First-principles data

LiPO2 in P2_1/m, monoclinic
functional: r2SCAN+D3(BJ)
volume: 11.3 A^3/atom

CsNaO8BrCl in R3m
functional: DFT-PBEsol
volume: 16.2 A^3/atom

V7Cr6 in R-3m, rhombohedral
functional: MACE-MPA-0 (machine-learned potential)
volume: 12.8 A^3/atom

YZnPSe in R-3m, rhombohedral
functional: r2SCAN+D3(BJ)
volume: 22.9 A^3/atom

ZrVS2Se2 in P-3m1, trigonal, +2% equibiaxial strain in (0001)
functional: r2SCAN+rVV10
density of states within about 0.2 eV of the Fermi energy: 0.325 states/eV per atom
spin polarisation near the Fermi level: 81.31 %
largest single-site spin moment (m_max): 1.413 Bohr magnetons

Sr2LiAuO4 in P4/mmm, tetragonal
functional: DFT (LDA)
hole effective mass m_h* harmonically averaged over directions: 1.243 m0

CaCdPH in P63mc, -1% biaxial strain in the (0001) plane
functional: DD-RSH-CAM
computed lowest direct bandgap: 2.579 eV

ScBiO3 in Cc, monoclinic, -0.75% uniaxial strain parallel to [001]
functional: MACE-MPA-0+D3(BJ) (machine-learned potential)
volume: 13.8 A^3/atom
expt.: unstrained ScBiO3 (C2): volume 13.73 Å³/atom (diffraction)

ZnAg7 in Fm-3m
functional: DFT-PBEsol
computed band gap: 0.00 eV

YHfPt6 in Cmmm, P4/mmm order
functional: BEEF-vdW
density of states within about 0.4 eV of the Fermi energy: 0.482 states/eV per atom

Zr2TiCo3Cu6 in Cmmm, orthorhombic
functional: hybrid DFT (HSE06)
remark: doubtful: it includes the strain energy of another functional's geometry
energy relative to the ordered Fmmm structure: 1.859 meV atom⁻¹

L12 Fe3Pt in Pm-3m, cubic, +4.5% uniaxial deformation along [110], cell otherwise fixed
functional: DFT-PBEsol
remark: doubtful: the cells may differ in a second way, such as a distortion that only some of them made, so their differences needn't come from the stated change
density of states within about 0.2 eV of the Fermi energy: 1.052 states/eV per atom

Cs3ReO4 in I-42m, tetragonal
functional: hybrid DFT (HSE06)
m_e*: 0.89 m0

Y4Zn3Ga in R-3m, rhombohedral, +2.4% uniaxial strain parallel to [1-100]
functional: DFT (r2SCAN)
density of states within about 0.2 eV of the Fermi energy: 0.765 states/eV per atom
elastic strain energy: 3.957 meV atom⁻¹
σ (uniaxial, tension positive): 2.396 GPa

CsH5P2O8 in P-1, triclinic, -1.5% equibiaxial strain in (100)
functional: DFT-PBEsol
remark: doubtful
hole effective mass m_h* harmonically averaged over directions: 8.240 m0

Mg2Cu3Si in R-3m, rhombohedral
functional: PET-OMat-S (machine-learned potential)
bulk elastic modulus: 94 GPa

C4H6Te4 in P2_1/c, monoclinic
functional: HSE06+D3(BJ)
formation energy from the elements: 0.24 eV/atom

Fe7Si in I4/mmm, tetragonal
functional: DFT (LDA)
lowest zone-centre optic mode frequency (negative when imaginary): 184.9 cm-1

Fe4CoPdNi2 in I4/mmm, tetragonal
functional: DFT (r2SCAN)
net spin moment: 1.85 μ_B/atom

Ga2Al4Sb5As in Cm, monoclinic
functional: DFT (r2SCAN)
computed lowest direct bandgap: 0.834 eV

YWP3 in Cmcm, orthorhombic
functional: DFT (r2SCAN)
density of states within about 0.2 eV of the Fermi energy: 0.233 states/eV per atom

β-Al2TiO5 in Cmcm, +2.4% biaxial strain in the (001) plane
functional: rigid-ion Morse (force field)
volume: 10.5 A^3/atom

L12 Ni3In, sheared by +1.5% between the [001] and [110] axes
functional: OFR2
net spin moment: 0.19 μ_B/atom

TiTa2Mo in Fm-3m, cubic
functional: LAK
formation energy from the elements: -0.04 eV/atom

Cd3Hg3S2Te4 in P3m1, trigonal
functional: DFT-PBEsol
isotropic shear modulus μ (Hill approximation): 13.66 GPa
Young's modulus E in the Hill approximation: 37.23 GPa
elastic stiffness c11: 63.62 GPa
elastic stiffness c12: 37.97 GPa
elastic stiffness c13: 31.99 GPa
elastic stiffness c33: 77.01 GPa

Nb3MnO6 in P6_322, hexagonal
functional: MACE-MPA-0 (machine-learned potential)
elastic stiffness c44: 12.60 GPa
Voigt-Reuss-Hill Poisson ratio ν_VRH: 0.319

YCo in Cmcm, orthorhombic, -3% uniaxial deformation along [100], cell otherwise fixed
functional: DFT (LDA)
density of states within about 0.2 eV of the Fermi energy: 0.968 states/eV per atom
mean carrier speed at the Fermi energy: 1.742 10⁵ m/s

W2Co3Al in P4/mmm, tetragonal
functional: PET-OMat-S (machine-learned potential)
bulk elastic modulus: 235 GPa

KAgPtF6 in P312, trigonal
functional: PET-MAD-S 1.6 (machine-learned potential)
formation energy from the elements: -1.91 eV/atom

C12H10N2Te2 in P1, triclinic
functional: r2SCAN+D3(BJ)-ATM+SOC
remark: doubtful: the cell isn't fully relaxed
volume: 11.9 A^3/atom

Lu2Si2S7 in C2/m, monoclinic
functional: SevenNet-0 (machine-learned potential)
bulk elastic modulus: 54 GPa

CoCuAl6 in P-6m2, hexagonal
functional: DFT-PBEsol
remark: doubtful
density of states within about 0.2 eV of the Fermi energy: 0.377 states/eV per atom